Calculated properties

At the PBEsol+SOC level, BiFeB2O6 [R-3] (remark: not the ground state) shows a magnetic moment of 0.50 μB per atom.
At the PBEsol level, Al4N3Sb [No. 156] (at 3 GPa) (remark: without LO-TO splitting) shows a highest zone-center phonon of 784 cm⁻¹.
According to PBEsol+D3, Cs2SrPbCl6 [No. 225] (on the lattice of Cs2SrCdCl6) has a calculated smallest direct gap of 4.072 eV.
At the DD-r²SCANH+SOC level, ZnGa2GeN4 [No. 121] shows a calculated band gap of 3.43 eV. Measurements on ZnGa2GeN4 (alloy, P63mc) find a band gap of 3.02 eV.
According to r2SCAN, Hf3Ru2Ir [P4/mmm] has a lattice constant a of 3.268 Å, a lattice constant c of 9.572 Å, a density of 15.11 g/cm³ and a mean distance to the nearest neighbour of 2.806 Å.
At the r2SCAN level, VW2MoSi8 [P4/mmm] shows a phonon-limited resistivity at 300 K of 26.1 μΩ cm.
According to r2SCAN, Y6InGa2P3 [No. 12] has a longitudinal speed of sound in a polycrystal of 4.920 km/s, a transverse speed of sound in a polycrystal of 2.793 km/s and an elastic Debye temperature of 316.1 K.
At the HSE06 level, KGeSb [No. 186] shows a calculated band gap of 0.75 eV.
According to PBEsol, InSb-IV [Cmcm] (+2.4% uniaxial strain along [001], other dimensions held) has a mean distance to the nearest neighbour of 2.984 Å, a shortest distance from In to its first shell of neighbours of 3.010 Å and a longest distance from In to its first shell of neighbours of 3.607 Å.
At the HSE06 level, La4CoIr3Ge4 [I-42m] shows a formation energy of -0.90 eV per atom.
At the BEEF-vdW level, Ba2SeH2 [No. 164] (on the lattice of Sr2SeH2) shows a calculated smallest direct gap of 2.141 eV.
According to N12, Pb2Sn2SeSTe2 [Pm] has a calculated smallest direct gap of 0.309 eV.
At the r²SCAN+D3(BJ) level, CsHO [No. 36] (-1.5% biaxial strain in the (001) plane) shows a lowest optical phonon at the zone centre (negative if imaginary) of 60.78 cm⁻¹, a mean electronic relative permittivity of 2.836 and a long-wavelength refractive index (mean over directions) of 1.684.
At the vdW-DF3-opt2 level, RbZnInBr6 [No. 149] shows a formation energy of -1.27 eV per atom.
According to PBEsol+D3, CdI2-type SiS2 (+1.5% uniaxial strain along [11-20]) has an energy relative to the unstrained cell of 2.162 meV/atom and a uniaxial stress, positive in tension of 2.843 GPa.
According to r2SCAN, RbN3 [No. 166] has an electron effective mass of 0.94 electron masses.
At the PBEsol level, BP [No. 166] shows a calculated band gap of 0.66 eV. Measurements on BP (F-43m) find a band gap of 2.0 eV (300 K).
At the r2SCAN level, CuGa7 [Fm-3m] shows a lowest optical phonon at the zone centre (negative if imaginary) of -26.01 cm⁻¹.
At the r2SCAN level, HfRuTi2N2 [Pm] shows a formation energy of -1.08 eV per atom.
According to PBEsol, Ga2SiSe [No. 122] has a bulk modulus of 63 GPa.
At the MS1 level, CaNiO2 [Cmcm] shows a largest spin moment on one atom of 0.000 μB.
At the PBEsol level, NaBaAs [No. 129] shows an elastic constant C13 of 22.04 GPa, an elastic constant C33 of 46.45 GPa, an elastic constant C44 of 17.15 GPa, a Poisson's ratio (Hill average) of 0.253, a longitudinal speed of sound in a polycrystal of 3.622 km/s and a transverse speed of sound in a polycrystal of 2.083 km/s.
According to PBEsol, AgAlSe2 [No. 115] has a calculated smallest direct gap of 0.666 eV. In the lab, AgAlSe2 (I-42d) shows a band gap of 2.55 eV.
At the r2SCAN level, Ta2Mo3Ni [No. 166] shows a density of states within about 0.4 eV of the Fermi level of 1.051 states/eV per atom and a highest zone-centre vibration of the computed cell of 348.4 cm⁻¹.